First-principles data

Measurements on GaAs (F-43m) find a formation enthalpy of -71 kJ/mol (298 K).
Q: What does PET-MAD (a learned potential that was trained on r²SCAN), at its own relaxed structure and not DFT's give for zinc-blende GaAs (F-43m)?
A: The formation energy is -0.4 eV per atom.

Task: estimate the vdW-DF3-opt2 result for NaB15 (Imma).
Answer: formation energy -0.1 eV per atom

Task: estimate the r²SCAN+D4 result for antifluorite K2O.
Answer: calculated band gap 2.3 eV

When CuGaS2 (I-42d) is measured, a = 5.36, c = 10.49 Å (chalcopyrite, 298 K).
Task: estimate the optB86b-vdW result for chalcopyrite CuGaS2.
Answer: lattice constant a 5.337 Å and lattice constant c 10.567 Å

Experimentally, BrNaO3 (P213) has a shear modulus of 16.68 GPa (cubic, single crystal, 298 K, Hill average of single-crystal constants, adiabatic, ultrasonic pulse), a Poisson's ratio of 0.265 (cubic, single crystal, 298 K, Hill average of single-crystal constants, adiabatic, ultrasonic pulse), a C11 of 54.5 GPa (cubic, single crystal, 298 K) and a C12 of 19.1 GPa (cubic, single crystal, 298 K).
Q: What does HSEsol give for cubic BrNaO3 (P2_13)?
A: The isotropic shear modulus is 19.1 GPa, the isotropic Young's modulus is 47.7 GPa, the isotropic Poisson's ratio is 0.246, the elastic constant C11 is 59.7 GPa, the elastic constant C12 is 17.1 GPa and the elastic constant C13 is 17.1 GPa.

Task: estimate the B3LYP result for α-IrLi2O3 (C2/m) (remark: the highest polar mode's).
Answer: TO phonon at Γ 679 cm⁻¹

Q: What does revPBE+D3 give for triclinic Ag6Mo10O33 (P-1) (remark: D3 may have made this false)?
A: The lattice constant a is 7.556 Å, the lattice constant b is 8.289 Å, the lattice constant c is 11.486 Å, the cell angle α is 81.41 degrees, the cell angle β is 77.55 degrees and the cell angle γ is 73.76 degrees.

Experiment gives Bi2Mo3O12 (P21/c) a volume of 13.99 Å³/atom (diffraction).
Q: What does DFT (PBEsol) give for α-Bi2Mo3O12?
A: The volume is 14 Å³ per atom.